compound & space group & system & theory & remark & result & lab value \\
\hline
defect chalcopyrite manganese gallium selenide & - & -2.4% isotropic strain within the (001) plane & v2-sregTM & - & largest spin moment on one atom 4.291 μB & unstrained MnGa2Se4 (I-4): ordered moment = 4.8 μB (for Mn, neutron powder diffraction at 4.2 and 3 K) \\
rhombohedral lanthanum orthoferrite & - & pressurized to 5 GPa & HISS & - & largest spin moment on one atom 4.230 μB & LaFeO3 (Pnma) at ambient pressure: ordered moment = 4.6 μB (for Fe) \\
GaVF$_3$ & Pm-3m, No. 221 & - & GGA-PBEsol & doubtful: the result may have an error that comes from the set-up or the analysis & largest spin moment on one atom 2.238 μB & - \\
iron(III) tantalate & I-4m2, No. 119 & -1.2% isotropic strain within the (001) plane & r2SCAN+rVV10 & doubtful: the result may have an error that comes from the set-up or the analysis & largest spin moment on one atom 3.929 μB & unstrained FeTaO4 (P42/mnm): ordered moment = 2.96 μB (for Fe, 77 K) \\
β-cobalt pyroarsenate & - & pressurized to 10 GPa & GGA-PBEsol & - & largest spin moment on one atom 2.500 μB & - \\
MoFr$_2$OI$_5$ & I4mm, No. 107 & -3% strain applied along the [110] axis & LAK & not the ground state & largest spin moment on one atom 0.899 μB & - \\
VNi$_2$PO$_7$ & Cm, No. 8 & - & HSE & - & largest spin moment on one atom 1.762 μB & - \\
barium hexafluoroiridate(IV) & R-3m, No. 166 & -0.75% isotropic strain within the (11-20) plane & AM05+SOC & - & largest spin moment on one atom 0.267 μB; largest orbital moment on one atom, in size 0.433 μB & - \\
PbIrF6 & R-3 & - & HISS & doubtful: it relaxed to a cell whose proportions differ from the given one's by over 8% & largest spin moment on one atom 0.659 μB & - \\
FeYB$_2$O$_6$ & R-3, No. 148 & - & GGA-PBEsol & not the ground state & largest spin moment on one atom 3.982 μB & - \\
V$_2$ZrS$_4$Se$_2$ & P-3m1, No. 164 & -2.25% (0001) biaxial strain, out-of-plane dimension fixed & HSE & - & largest spin moment on one atom 1.269 μB & - \\
MnRb$_2$CsO$_4$ & I-4, No. 82 & - & WC & - & largest spin moment on one atom 1.563 μB & - \\
GaMnInF$_6$ & P312, No. 149 & +3% isotropic strain within the (0001) plane & HSE & - & largest spin moment on one atom 4.509 μB; energy relative to the unstrained cell 8.962 meV/atom; mean in-plane stress, positive in tension 2.782 GPa & - \\
OsHBr$_6$ & C2/m, No. 12 & pressurized to 2 GPa & r2SCAN+D3(BJ) & - & largest spin moment on one atom 1.593 μB & - \\
dicesium plutonium hexachloride & P-3m1, No. 164 & +1.6% isotropic strain within the (11-20) plane & LDA+U & - & largest spin moment on one atom 4.002 μB & - \\
WMnSr$_2$O$_6$ & I4/m, No. 87 & - & HSE & not the ground state & largest spin moment on one atom 4.389 μB & WMnSr2O6 (P21/c): ordered moment = 4.54 μB (for Mn, 2.4 K, neutron powder diffraction) \\